Simulation summary

- marcasite-type RuN2, bismuth at the ruthenium position (Bi_Ru), sublattice concentration 1/8: r2SCAN substitution energy 2.94 eV
- (11-20)-oriented AuMn4C2As surface (space group No. 187), 5.9 Å thick film: HSE12s work function 4.27 eV
- La4Cu2O (lanthanum copper oxide) (space group No. 139), (100) facet, 7.4 Å thick film: BLYP work function 1.47 eV
- CoLi2GeS4 (space group No. 7): WC largest spin moment on one atom 2.151 μB
- Zn2Hg2S3Te (space group No. 6), antimony at the sulfur position (Sb_S) (site 3 of 6), sublattice concentration 1/12: HSE06 (remark: doubtful) substitution energy 1.74 eV
- Ti2AlC (titanium aluminum carbide) (space group No. 166), neutral titanium-on-aluminum antisite (Ti_Al), 28-atom supercell, referenced to the pure elements: r2SCAN formation energy 1.10 eV
- Ru2O5 (space group C2/m), (001) surface, 9.7 Å film: LDA work function 6.64 eV
- L12 Pd3V, iron at the vanadium position (Fe_V), sublattice concentration 1/8: PBEsol density of states within about 0.4 eV of the Fermi level 1.017 states/eV per atom, spin polarisation near the Fermi level 49.83 %, largest spin moment on one atom 3.371 μB
- SnHf2S4Se2 (space group No. 156): MN15 calculated widest gap near the Fermi level 2.697 eV, calculated gap between filled and empty levels 2.697 eV
- GaAl3N4 (gallium aluminum nitride) (space group No. 121), neutral aluminum vacancy defect (Vac_Al) (site 1 of 2), 40-atom host supercell: LDA calculated widest gap near the Fermi level 2.626 eV, calculated gap between filled and empty levels 0.708 eV; vs experimental value: GaAl3N4 (alloy, P63mc): band gap = 5.2 eV (film, doped, 295 K, photoluminescence)
- Ga2GeO5 (space group No. 58), tantalum at the germanium position (Ta_Ge), sublattice concentration 1/4: HSE06 calculated widest gap near the Fermi level 4.115 eV, calculated gap between filled and empty levels 0.000 eV
- ZrSe2I2, tellurium at the selenium position (Te_Se) (site 1 of 2) in a sheet, sublattice concentration 1/12: PBEsol calculated widest gap near the Fermi level 1.257 eV, calculated gap between filled and empty levels 1.257 eV
- Sc2Hf2PdPt11 intermetallic (space group No. 139): MS0 (remark: doubtful: it includes the strain energy of another functional's geometry) formation energy -1.16 eV per atom
- Mo2FeB2 (molybdenum iron boride) (space group No. 127), carbon at the boron position (C_B), sublattice concentration 1/12: PBEsol density of states within about 0.4 eV of the Fermi level 0.570 states/eV per atom, spin polarisation near the Fermi level -25.14 %, net spin moment of the cell 9.965 μB, largest spin moment on one atom 1.577 μB
- MoIr8 intermetallic, slab cut parallel to the (100) plane, approx. thickness: 8 Å, orientation: {110} (parent cubic basis): SOGGA calculated band gap 0.00 eV
- MoWGeSi3 (space group No. 99), neutral molybdenum-on-tungsten antisite (Mo_W), 24-atom supercell, referenced to the pure elements: SCAN (remark: doubtful: it includes the strain energy of another functional's geometry) formation energy -0.57 eV
- Mg3MoO6 (magnesium molybdenum oxide) (space group No. 146), antimony at the magnesium position (Sb_Mg) (site 1 of 3), sublattice concentration 1/21: PBEsol (remark: doubtful: the cell isn't fully relaxed) net spin moment of the cell 1 μB, largest spin moment on one atom 0.093 μB
- Ba2CdSb2 (space group Cmc21), (100) surface, 4.9 Å film: MACE-MPA-0 (machine-learned potential) surface energy 0.48 J/m²
- Y2Se3 (yttrium selenide) (space group No. 12), neutral selenium vacancy defect (Vac_Se) (site 1 of 2), 30-atom cell, Y-rich growth conditions: LDA (remark: doubtful: it includes the strain energy of another functional's geometry) formation energy 1.09 eV
- Pt2PdTe6 (platinum palladium telluride) (space group No. 162): HSE06+D3(BJ) formation energy -0.49 eV per atom
- HfTiZnGa intermetallic (space group No. 119), (100) facet, 8.2 Å thick film: r2SCAN density of states within about 0.2 eV of the Fermi level 1.002 states/eV per atom
- Al4B3P3As4 (space group No. 160): BEEF-vdW calculated widest gap near the Fermi level 0.557 eV, calculated gap between filled and empty levels 0.557 eV
- CsRb4F5 (cesium rubidium fluoride) (space group No. 12), (100) facet, 17.4 Å thick film: HSE06 surface energy 0.42 J/m²
- TaW4Ir5 intermetallic (space group No. 123), (110) facet, 3.9 Å thick film: HSE06 calculated band gap 0.00 eV
- V6GeSb (space group No. 200), phosphorus at the antimony position (P_Sb), sublattice concentration 1/4: MS-B86bl substitution energy -1.58 eV
- La2Se3 (lanthanum selenide) (space group No. 11), neutral selenium vacancy defect (Vac_Se) (4-fold site), 30-atom host supercell: HSE06 calculated widest gap near the Fermi level 1.238 eV, calculated gap between filled and empty levels 0.000 eV; vs experimental value: undoped La2Se3 (I-43d): band gap = 2.3 eV
- Pd3Ag intermetallic (space group No. 194), (0001) facet, 6.9 Å thick film: HSE06 calculated band gap 0.00 eV
- (010)-oriented SrCF surface (space group No. 12), 8.1 Å thick film: HSEsol calculated smallest direct gap 4.604 eV
- VCsSSe2 (space group No. 2): PBEsol volume 28.0 Å³ per atom
- Mg3Cd2HgTe6 (magnesium cadmium mercury telluride) (space group No. 156), neutral cadmium-on-mercury antisite (Cd_Hg), 48-atom supercell, referenced to the pure elements: PBEsol formation energy -0.49 eV
- H3CdSI3 (space group P1), sheet, 1 layer: LDA hole mass (harmonic mean over directions) 1.243 m_e
- SrAuP (strontium gold phosphide), slab cut parallel to the (100) plane, approximately 8 Å thick, indexed in the ordered unit cell, with Hg on the outermost Au sites: PBEsol mean distance to the nearest neighbour 2.631 Å, height between the outermost atoms 6.871 Å, distance from a replaced site to the nearest atom of the rest of the film 2.500 Å